With r2SCAN, we obtain for Pd3Sn (P63/mmc) an atomic volume of 16.1 Å³ per atom. As measured, Pd3Sn (Pm-3m) has a volume of 15.61 Å³/atom (diffraction).
Calculations on tetragonal HfTiRuFe (No. 99) with TM yield an atomic volume of 14.7 Å³ per atom.